## iron(II) disulfide (FeS2) (No. 205), on the lattice of RuS2
GGA-PBE results
remark: doubtful
computed smallest direct gap: 0.575 eV

## AlB2-type NbB2 (P6/mmm)
r²SCAN results
resistivity at 300 K: 10 μΩ cm
experiment: resistivity 32 μΩ cm (hexagonal)

## zinc blende ZnS, +0.8% biaxial strain in the (001) plane
GGA-PBEsol results
longitudinal speed of sound in a polycrystal: 5.431 km/s
transverse speed of sound in a polycrystal: 2.867 km/s
elastic Debye temperature: 356.0 K
experiment: unstrained ZnS (F-43m): longitudinal speed of sound 5.398 km/s (295 K, Voigt-Reuss-Hill average of measured elastic constants), transverse speed of sound 2.78 km/s (from the shear modulus and density); unstrained ZnS (sphalerite, F-43m): Debye temperature 341 K (0 K)

## B3N2As (No. 119)
GLLB-SC results
computed smallest direct gap: 1.558 eV